First-principles data

Experimentally, unstrained CdSnO3 (perovskite type, Pnma) has a density of 7.615 g/cm³ (X-ray cell volume). GGA-PBEsol gives CdSnO3 in R32 (-1.6% biaxial strain in the (11-20) plane) a lattice parameter along the a axis of 5.538 Å, a cell parameter along the c axis of 14.19 Å, a mass density of 7.265 g/cm^3, an average nearest-neighbour interatomic distance of 2.101 Å, a shortest Sn nearest-neighbour distance of 2.050 Å and a distance from Sn to its farthest first-shell neighbor of 2.128 Å.
r²SCAN gives rhombohedral bismuth ferrite in #161 a theoretical smallest direct gap of 2.032 eV.
GGA-PBE gives a two-dimensional crystal of iron(II) bromide a near-Fermi-level density of states (DOS, window half-width ≈ 0.2 eV) of 0.948 states/eV per atom, a spin polarization near the Fermi level of -100 %, an average in-plane Young's modulus of the sheet of 32.31 N/m and a maximum atom-resolved spin moment of 3.395 μB.
In experiments on SiO2 (P41212) at ambient pressure, the volume is 14.35 Å³/atom (diffraction). GGA-PBE predicts that α-cristobalite silica in #92 (at p = 6 GPa) has a volume of 11.4 Å^3/atom.
GGA-PBEsol predicts that ordered Si₀.₅Ge₀.₅ in #51 has a volume of 21.3 Å^3/atom.
HSEsol predicts that a two-dimensional crystal of ZrSSe (remark: doubtful) has a VBM depth below vacuum of 6.26 eV.
GGA-PBE gives InGaAlSb₃ in #156 (under uniaxial strain of +0.75% in the [1-100] direction) a volume of 32.3 Å^3/atom.
Experimentally, unstrained SrMnO3 (Pm-3m) has a highest zone-centre phonon of 508 cm⁻¹ (polycrystal, 95.8% dense, 80 K, Raman). PET-OMat-S (machine-learned potential) gives strontium manganite in #194 (keeping the BaMnO₃ lattice) (remark: without LO-TO splitting) a top zone-centre optical mode of 629 cm⁻¹.
LDA gives ordered In₀.₅Ga₀.₅Bi in #160 (under biaxial strain of -1.6% in the (0001) plane) a near-Fermi-level density of states (DOS, window half-width ≈ 0.2 eV) of 0.120 states/eV per atom, an energy relative to the unstrained structure of 4.439 meV per atom and a mean in-plane stress σ_∥ (positive = tensile) of -1.316 GPa.
GGA-PBE gives InAlO₃ in #9 (under uniaxial strain of +1.5% in the [010] direction) (remark: doubtful) a m_h* (harmonic average over directions) of 8.820 m0.
PET-OMat-S (machine-learned potential) gives BaPbSn₂O₆ in #123 a volume of 14.4 Å^3/atom.
In the lab, GaP (P63mc) shows a band gap of 2.19 eV (nanostructure, film, 10 K, photoluminescence excitation). HSE06@PBE predicts that hexagonal gallium phosphide (under biaxial strain of -0.75% in the (0001) plane) has a theoretical smallest direct gap of 2.173 eV.